Computed values

Q: What does PET-MAD-S 1.6 (machine-learned potential) give for CaCuP(112̄0) (space group P6₃/mmc, #194) (8.0-Å-thick slab)?
A: The surface energy is 1.3 J/m².

Q: What does DFT (PBE) give for the (100) surface of MgZnO2 (space group Ama2) (8.2 Å film)?
A: The surface energy is 1.3 J/m².

Q: What does DFT (PBEsol) give for ordered NbAs₀.₅P₀.₅(010) (space group Imm2, #44) (3.4-Å-thick slab)?
A: The electron affinity is 5.0 eV.

Task: estimate the HSE06 hybrid DFT result for Cs4SnTeS3 (space group R3m).
Answer: calculated band gap 2.8 eV

Q: What does HSE06 hybrid DFT give for trigonal tellurium(0001) (15.9-Å-thick slab)?
A: The calculated band gap is 0.0 eV.
Experiment gives bulk Te (P3221) a band gap of 0.33 eV.

Q: What does PBE+D4 give for a 2D sheet of BiSb₃Se₂Te₄ (space group Cm, #8) (thickness 1 layer) (remark: doubtful)?
A: The hole mass (harmonic mean over directions) is 0.234 m_e.

Q: What does DFT-LDA give for CdHgSSe (space group P3m1, #156)?
A: The lattice constant a is 4.174 Å, the lattice constant c is 6.845 Å, the density is 6.818 g/cm³, the mean distance to the nearest neighbour is 2.539 Å and the mean distance from Cd to its 4 nearest neighbours is 2.541 Å.

Q: What does PBE+D3(BJ) give for molybdenum diarsenide (MoAs₂) (space group I4/mmm, #139)?
A: The lattice constant a is 3.350 Å and the lattice constant c is 8.396 Å.

Q: What does PBE+D3(BJ) give for a sheet of InSbSeTe2 (space group R3m) (2 layers) (remark: doubtful)?
A: The electron affinity is 4.3 eV.

Q: What does SCAN give for Ag₂Ti₃TeP₆O₂₄ (space group R3, #146)?
A: The calculated band gap is 2.3 eV.

Q: What does DFT (PBEsol) give for Ce₂NiSi₃ (space group P6̄m2, #187)?
A: The lattice constant a is 4.032 Å, the lattice constant c is 7.880 Å, the density is 6.335 g/cm³, the mean distance to the nearest neighbour is 2.554 Å and the shortest distance between two atoms is 2.328 Å.

Task: estimate the r2SCAN meta-GGA result for Cl substituting for S (4-fold site) in PbSbS2Br (space group C2/m) (1 in 12).
Answer: lattice constant a 13.69 Å, lattice constant b 4.245 Å, lattice constant c 10.33 Å, mean distance from the doped site to its 4 nearest neighbours 3.014 Å and change in volume per atom 3.262 %

Task: estimate the PET-OMat-S (machine-learned potential) result for Ge₂ScBiSeTe₄ (space group Cm, #8).
Answer: energy of formation -0.4 eV per atom

Q: What does SevenNet-0 (machine-learned potential) give for InScZnO₄ (space group R3m, #160)?
A: The energy of formation is -2.2 eV per atom.

Q: What does DFT (PBE) give for In₄NP₃(112̄0) (space group R3m, #160) (6.1-Å-thick slab)?
A: The ionization potential is 5.1 eV.

Task: estimate the DFT (PBEsol) result for ilmenite magnesium metastannate(0001) (18.8-Å-thick slab).
Answer: surface energy 1.0 J/m²

Q: What does r2SCAN meta-GGA give for Si₆GeC₃Sn₂ (space group Cm, #8)?
A: The density is 4.093 g/cm³, the mean distance to the nearest neighbour is 2.073 Å, the lattice constant a is 18.34 Å, the lattice constant b is 3.606 Å, the lattice constant c is 6.601 Å and the β of the conventional cell is 107.0 °.

Q: What does MACE-MPA-0 (machine-learned potential) give for LiGaAsI(112̄0) (space group R3m, #160) (6.2-Å-thick slab)?
A: The surface energy is 0.3 J/m².

Q: What does DFT (PBE) give for the (11-20) surface of Ga5PAs4 (space group R3m) (8.1 Å film)?
A: The electron affinity is 3.9 eV.

Q: What does DFT (PBEsol) give for a 2D sheet of Sc₆Se₃TeS₅ (remark: doubtful)?
A: The ionization potential is 6.2 eV.

Task: estimate the HSE06@PBE result for a (110) slab of hafnium(IV) silicate (HfSiO₄) (space group F4̄3m, #216) (8.7-Å-thick slab).
Answer: electron affinity 4.7 eV

Task: estimate the vdW-DF-C09 result for a (101̄0)-oriented film of cadmium monoxide (CdO) (roughly 12 Å in thickness, outermost Cd sites occupied by Ni).
Answer: density of states within about 0.2 eV of the Fermi level 0.412 states/eV per atom, spin polarisation near the Fermi level -73.32 % and largest spin moment on one atom 1.321 μB

Task: estimate the DFT (PBEsol) result for In2ScAlO6 (space group R3).
Answer: mean electron mass 0.30 electron masses

Q: What does DFT (PBE) give for the point defect V_Si[0] in CaAl₂Si₂ (space group P3̄m1, #164) (30-atom supercell at +1% (0001) epitaxial strain)?
A: The mean outward shift of the defect site's first shell of neighbours is -0.069 Å and the largest shift of a host atom is 0.156 Å.

Task: estimate the DFT (PBE) result for the point defect P_S in a sheet of TiSSe (substitution level 1/12) (remark: doubtful: it includes the strain energy of another functional's geometry).
Answer: substitution energy 1.8 eV

Task: estimate the r²SCAN+D3(BJ)-ATM result for a 2D sheet of SbNbS₄.
Answer: work function 5.7 eV

Q: What does DFT (PBE) give for Sb substituting for Zr in Zr2GeSiO8 (space group P-4m2) (1 in 4)?
A: The calculated widest gap near the Fermi level is 2.858 eV and the calculated gap between filled and empty levels is 0.674 eV.

Q: What does DFT (PBEsol) give for ZrTiO4 (space group I-4m2)?
A: The volume is 13 Å³ per atom.

Task: estimate the r2SCAN meta-GGA result for the point defect Laᵢ[0] in La₂MnSb₄ (space group P4̄m2, #115) (supercell size: 28 atoms).
Answer: density of states within about 0.4 eV of the Fermi level 0.304 states/eV per atom, net spin moment of the cell 0.000 μB and largest spin moment on one atom 4.055 μB

Q: What does optB86b-vdW give for fluorite-type cobalt disilicide(111) (space group Fm3̄m, #225) (9.3-Å-thick slab)?
A: The work function is 5.3 eV.
Experimentally, CoSi2 (Fm-3m) has a work function of 4.4 eV.

Q: What does DFT (PBE) give for InTe (space group P63/mmc)?
A: The volume is 31 Å³ per atom.
In experiments on InTe (Fm-3m), the volume is 29.22 Å³/atom (diffraction).

Q: What does rev-vdW-DF2 give for a 2D sheet of CrNbSe₄ (space group P2/m, #10) (thickness 1 layer)?
A: The energy of formation is -0.6 eV per atom.